Computed values

ZnGaAlS4 (I-4), -1.2% biaxial strain in the (001) plane; r2SCAN; unit-cell parameter a: 5.239 Å; c-axis length: 10.50 Å; density ρ: 3.345 g/cc; avg. NN distance rNN: 2.271 Å; shortest Zn nearest-neighbour distance: 2.333 Å; first-shell Zn bond distance (max.): 2.333 Å
Mn4ZrFe5 (P4/mmm), at 6 GPa; r2SCAN; unit-cell parameter a: 2.853 Å; c-axis length: 15.09 Å; density ρ: 7.978 g/cc; avg. NN distance rNN: 2.465 Å; ⟨dNN⟩ (Mn site, 8-fold coordination): 2.456 Å
MgPd6Ga (P4/mmm); r2SCAN; unit-cell parameter a: 3.931 Å; c-axis length: 7.726 Å; density ρ: 10.19 g/cc; avg. NN distance rNN: 2.734 Å
Pt3AgCu4 (Pmm2), -3% uniaxial strain along [010]; r2SCAN; unit-cell parameter a: 2.737 Å; lattice constant b: 7.310 Å; c-axis length: 5.479 Å; density ρ: 14.35 g/cc; avg. NN distance rNN: 2.592 Å; shortest Cu nearest-neighbour distance: 2.574 Å
Ba2CuPd3Zn4 (C222), +2% uniaxial strain along [100]; r2SCAN; unit-cell parameter a: 6.733 Å; lattice constant b: 10.06 Å; c-axis length: 6.192 Å; density ρ: 7.276 g/cc; avg. NN distance rNN: 2.708 Å; shortest Pd nearest-neighbour distance: 2.547 Å
C4H4GaI3N2 (P-1), +0.8% biaxial strain in the (001) plane; r²SCAN+D3(BJ); unit-cell parameter a: 7.253 Å; lattice constant b: 9.440 Å; c-axis length: 9.422 Å; density ρ: 3.192 g/cc; avg. NN distance rNN: 1.496 Å; shortest H nearest-neighbour distance: 1.082 Å; vs measured: C4H4GaI3N2 (P-1): a = 7.149, b = 9.399, c = 9.517 Å (single crystal, 123 K, single-crystal X-ray diffraction, on the paper's own axes)
Hf2Sn3Se10 (C2/m), +1.5% biaxial strain in the (001) plane; r²SCAN+D3(BJ); unit-cell parameter a: 14.24 Å; lattice constant b: 3.843 Å; c-axis length: 14.62 Å; density ρ: 6.242 g/cc; avg. NN distance rNN: 2.694 Å; shortest Se nearest-neighbour distance: 2.677 Å
KNaPH (P3m1), +1.5% uniaxial strain along [11-20]; HSE06; unit-cell parameter a: 4.972 Å; c-axis length: 4.332 Å; density ρ: 1.667 g/cc; avg. NN distance rNN: 2.176 Å; shortest Na nearest-neighbour distance: 2.870 Å; first-shell Na bond distance (max.): 2.893 Å
PbSbSe2I (C2/m), at 3 GPa; HSE06; unit-cell parameter a: 14.07 Å; lattice constant b: 4.096 Å; c-axis length: 10.51 Å; density ρ: 6.733 g/cc; avg. NN distance rNN: 2.824 Å; shortest I nearest-neighbour distance: 3.138 Å
Ti6NbAl5 (Cmmm), +0.8% biaxial strain in the (010) plane; r2SCAN; unit-cell parameter a: 4.558 Å; lattice constant b: 13.56 Å; c-axis length: 6.393 Å; density ρ: 4.328 g/cc; avg. NN distance rNN: 2.721 Å; shortest Ti nearest-neighbour distance: 2.682 Å
B2Br3I3 (Pm); HSE06+D3; unit-cell parameter a: 6.893 Å; lattice constant b: 7.533 Å; c-axis length: 7.065 Å; density ρ: 3.333 g/cc; avg. NN distance rNN: 1.976 Å; lattice parameter β (conventional cell): 119.3 °
Co7In (Fm-3m), at 5 GPa; PBEsol; unit-cell parameter a: 7.105 Å; density ρ: 9.765 g/cc; avg. NN distance rNN: 2.512 Å; shortest In nearest-neighbour distance: 2.512 Å; first-shell In bond distance (max.): 2.512 Å; volume change: -2.347 %
GeSiO4 (I4_1md), +1.5% biaxial strain in the (001) plane; r2SCAN; unit-cell parameter a: 6.172 Å; c-axis length: 5.501 Å; density ρ: 5.221 g/cc; avg. NN distance rNN: 1.780 Å; shortest Si nearest-neighbour distance: 1.758 Å; first-shell Si bond distance (max.): 1.897 Å
Fe3Zn (R-3m), spins ferromagnetic; r2SCAN; unit-cell parameter a: 2.572 Å; c-axis length: 26.06 Å; density ρ: 7.774 g/cc; avg. NN distance rNN: 2.572 Å
Ca2MgPt4Ge3 (P-4m2); r2SCAN; unit-cell parameter a: 4.208 Å; c-axis length: 10.68 Å; density ρ: 9.681 g/cc; avg. NN distance rNN: 2.637 Å
LiH3O2 (C2/m); HSE06+D3; unit-cell parameter a: 7.271 Å; lattice constant b: 8.193 Å; c-axis length: 3.114 Å; density ρ: 1.597 g/cc; avg. NN distance rNN: 1.147 Å; lattice parameter β (conventional cell): 109.8 °; vs measured: a = 7.37, b = 8.26, c = 3.19 Å (diffraction, on the paper's own axes), density 1510 kg/m³ (monoclinic, 298 K)
MgTeMoO6 (P2_12_12), +1% biaxial strain in the (001) plane; r²SCAN+rVV10; unit-cell parameter a: 5.068 Å; lattice constant b: 5.300 Å; c-axis length: 8.742 Å; density ρ: 4.863 g/cc; avg. NN distance rNN: 1.847 Å; shortest Mo nearest-neighbour distance: 1.713 Å; vs measured: MgTeMoO6 (P21212): a = 5.038, b = 5.269, c = 8.899 Å (296 K, diffraction, on the paper's own axes)
PdS6Br2 (P-1), -1% uniaxial strain along [001]; r²SCAN+rVV10; unit-cell parameter a: 4.283 Å; lattice constant b: 7.242 Å; c-axis length: 7.623 Å; density ρ: 3.593 g/cc; avg. NN distance rNN: 2.177 Å; shortest S nearest-neighbour distance: 2.041 Å
C4H20B4Cl2N2O6 (P-1), at 2 GPa; HSE06+D3; unit-cell parameter a: 4.837 Å; lattice constant b: 8.526 Å; density ρ: 1.601 g/cc; avg. NN distance rNN: 1.149 Å; first-shell Cl bond distance (max.): 2.138 Å; volume change: -11.37 %
Ga7AlSe5S3 (P3m1); HSE06+D3; unit-cell parameter a: 3.693 Å; c-axis length: 32.54 Å; density ρ: 4.347 g/cc; avg. NN distance rNN: 2.408 Å; shortest Al nearest-neighbour distance: 2.425 Å; first-shell Al bond distance (max.): 2.504 Å
Y2ScNi9 (R-3m), at 3 GPa; PBEsol; unit-cell parameter a: 4.797 Å; c-axis length: 23.88 Å; density ρ: 7.860 g/cc; avg. NN distance rNN: 2.480 Å; shortest Ni nearest-neighbour distance: 2.377 Å; first-shell Ni bond distance (max.): 3.083 Å
K2NaLaF6 (I4/m), -0.75% biaxial strain in the (001) plane; HSE06; unit-cell parameter a: 6.252 Å; c-axis length: 9.187 Å; density ρ: 3.275 g/cc; avg. NN distance rNN: 2.393 Å; shortest K nearest-neighbour distance: 2.766 Å; first-shell K bond distance (max.): 2.766 Å
IrPt2Al4 (C2/m); PBEsol; unit-cell parameter a: 13.34 Å; lattice constant b: 2.915 Å; c-axis length: 6.288 Å; density ρ: 10.62 g/cc; avg. NN distance rNN: 2.495 Å; lattice parameter β (conventional cell): 118.0 °
Li2CuSbS4 (Pc), -2% biaxial strain in the (001) plane; r2SCAN; unit-cell parameter a: 6.245 Å; lattice constant b: 6.559 Å; c-axis length: 10.17 Å; density ρ: 3.304 g/cc; avg. NN distance rNN: 2.323 Å; shortest S nearest-neighbour distance: 2.270 Å